Computed values

formula  space group  system  functional  result  observed
Al1 B1 N1 P1  C2/m, #12  at p = 15 GPa  revM06  calculated smallest direct gap 3.771 eV  -
ordered Mg₀.₅Zn₀.₅O  R3m, #160  -  mTASK  calculated smallest direct gap 3.062 eV  Mg0.5Zn0.5O (alloy, P63mc): band gap = 4.5 eV (film)
C₁₀H₁₈Br₂N₄S₂Sn  P1̄, #2  -  HSE06+D3(BJ)  calculated smallest direct gap 4.548 eV; hole mass (harmonic mean over directions) 3.252 m_e  -
lanthanum scandium gallium oxide La₂ScGaO₆  C2/m, #12  fixed La₂ScAlO₆ cell  PBEsol0  calculated smallest direct gap 6.474 eV  -
sodium strontium tin selenide Na₂SrSnSe₄  I4̄2m, #121  -  GW (G₀W₀@HSE06)  calculated smallest direct gap 3.679 eV  -
I3 Si1  R3̄, #148  -  GW (G₀W₀@r2SCAN)  calculated smallest direct gap 5.208 eV  -
C₃H₆N₂S  P2₁/c, #14  at p = 0.5 GPa  HSE06+D3(BJ)  calculated smallest direct gap 4.897 eV  -
C3H6MoN2O6  P21/m  at 1.5 GPa  DD-RSH-CAM  calculated smallest direct gap 5.748 eV  -
Ba1 Cu1 P1 S4  I4̄, #82  under biaxial strain of +3% in the (001) plane  HSE06  calculated smallest direct gap 3.438 eV; energy relative to the unstrained cell 5.382 meV/atom; mean in-plane stress, positive in tension 1.181 GPa  -
M'-YTaO₄  -  +3.6% [010]/[001] shear strain  HSE06  calculated smallest direct gap 6.101 eV; hole mass (harmonic mean over directions) 1.908 m_e; energy relative to the unstrained cell 3.150 meV/atom; shear stress 2.283 GPa  unstrained YTaO4 (C2/c): band gap = 5.0 eV (transmittance)
Al4B3N6P  R3m  -  HSE06  calculated smallest direct gap 2.673 eV  -
sodium silver thallium sulfide Na₂AgTl₃S₆  C2/m, #12  -  sX-LDA  calculated smallest direct gap 0.913 eV  -
Ruddlesden-Popper Ba₂ZrO₄  I4/mmm, #139  uniaxial strain ∥ [001]: +3%, transverse dimensions constant  HSE06  calculated smallest direct gap 4.892 eV; median energy of the optical transitions 10.13 eV; energy relative to the unstrained cell 7.593 meV/atom; uniaxial stress, positive in tension 4.888 GPa  -
Cd2BiPSe6  Cmc21  -  WC  calculated smallest direct gap 0.815 eV  -
CaPb2O5  P-1  -  r2SCAN0  calculated smallest direct gap 2.533 eV; median energy of the optical transitions 7.567 eV  -
C4F4S3  P-1  -  r2SCAN+D3(BJ)  calculated smallest direct gap 2.450 eV  -